Crystal & Space group & Case & Functional & Remark & Bulk resistivity at room temperature [μΩ·cm] & experimental value \\
\hline
C15 Zn$_{2}$Zr & - & - & GGA-PBEsol & - & 67.6 & - \\
B1 CTa & - & - & GGA-PBEsol & - & 15.0 & resistivity 24 μΩ cm (cubic face-centered) \\
TiTaGe2 & P4/mmm & - & r²SCAN & - & 44.9 & - \\
D022 Al$_{3}$Ti & - & - & r²SCAN & - & 9.5 & Al3Ti (I4/mmm): resistivity 20 μΩ cm (film, approximate value) \\
AlB2-type B$_{2}$Zr & - & +1.6% [11$\bar{2}$0] uniaxial strain & GGA-PBEsol & - & 5.1 & unstrained B2Zr (AlB2 type, P6/mmm): resistivity 9.2 μΩ cm (293 K) \\
HfVMoC2 & R3m & on the lattice of TiVMoC2 & GGA-PBEsol & - & 18.3 & - \\
Be & P6$_{3}$/mmc, hexagonal & -1.2% [0001] uniaxial strain & GGA-PBEsol & - & 3.3 & unstrained Be (α hcp, P63/mmc): resistivity 4 μΩ cm (293 K) \\
hcp Zn & P63/mmc & - & r²SCAN & - & 5.9 & resistivity 6.1 μΩ cm (293 K, commercial zinc, about 0.1% Pb) \\
δ-NTi & - & - & GGA-PBEsol & - & 14.2 & resistivity 25 μΩ cm (bulk) \\
TiVMoC2 & R3m & - & GGA-PBEsol & - & 19.6 & - \\
face-centered cubic Au & - & (001) in-plane biaxial strain of -2% & r²SCAN & - & 2.7 & unstrained Au (Fm-3m): resistivity 2.35 μΩ cm (DC) \\
L12 Ag$_{3}$Mg & Pm$\bar{3}$m, cubic & (001) in-plane biaxial strain of -0.8% & GGA-PBEsol & - & 3.0 & - \\
Au-In compound AuIn$_{2}$ & Fm$\bar{3}$m, cubic & 2 GPa & GGA-PBEsol & - & 6.9 & AuIn2 (Fm-3m) at ambient pressure: resistivity 8 μΩ cm (295 K, quoted from Jan et al.) \\
CHfNNb & P3m1, trigonal & - & GGA-PBEsol & - & 24.0 & - \\
Ti & Fm$\bar{3}$m, cubic & - & r²SCAN & - & 39.7 & Ti (α hcp, P63/mmc): resistivity 42 μΩ cm \\
Al$_{2}$PSb & R$\bar{3}$m, rhombohedral & - & r²SCAN & - & 20.3 & - \\
CGeTi$_{2}$ MAX phase & P6$_{3}$/mmc, hexagonal & (0001) in-plane biaxial strain of +1% & GGA-PBEsol & - & 17.1 & unstrained CGeTi2 (211 MAX phase, P63/mmc): resistivity 30 μΩ cm (300 K) \\
Ag-In compound Ag$_{2}$In & R$\bar{3}$m, rhombohedral & - & GGA-PBEsol & - & 6.3 & - \\
fcc Pt & - & - & r²SCAN & - & 10.5 & resistivity 9.81 μΩ cm (fcc, 273 K) \\
fcc Cu & - & - & r²SCAN & - & 1.7 & resistivity 1.75 μΩ cm (cold-worked) \\
alpha-Al & - & (111) in-plane biaxial strain of +1.6% & r²SCAN & - & 2.3 & unstrained Al (Fm-3m): resistivity 2.655 μΩ cm (293 K, 99.996% purity) \\
V & Im$\bar{3}$m, cubic & +0.5% [001] uniaxial strain & r²SCAN & doubtful & 30.0 & unstrained V (Im-3m): resistivity 19.9 μΩ cm (295 K, ideal, residual resistivity subtracted) \\
AlMoC2 & P-6m2 & on the lattice of AlNbC2 & GGA-PBEsol & - & 23.0 & - \\
LiIn & Pm-3m & on the lattice of LiAg & GGA-PBEsol & - & 4.8 & - \\